Crystal & Space group & System & Functional & Result & observed \\
\hline
Hf$_{2}$IrCu & Fm$\bar{3}$m, #225 & - & r²SCAN & formation energy per atom -0.60 eV atom⁻¹ & - \\
U$_{2}$Hf & P6$_{3}$/mmc, #194 & spin polarisation off & r²SCAN & ρ$_{calc}$ 17.42 g/cm³; cohesion energy 5.75 eV atom⁻¹; total density of states (TDOS) at E$_{F}$ 2.146 per eV per atom & - \\
AlB2-type CrB$_{2}$ & - & - & r²SCAN & incompressibility 228 GPa & bulk modulus 228 GPa \\
knebelite (MnFeSiO$_{4}$) & - & - & r²SCAN+U & net magnetic moment μ 0.00 μ_B/atom & - \\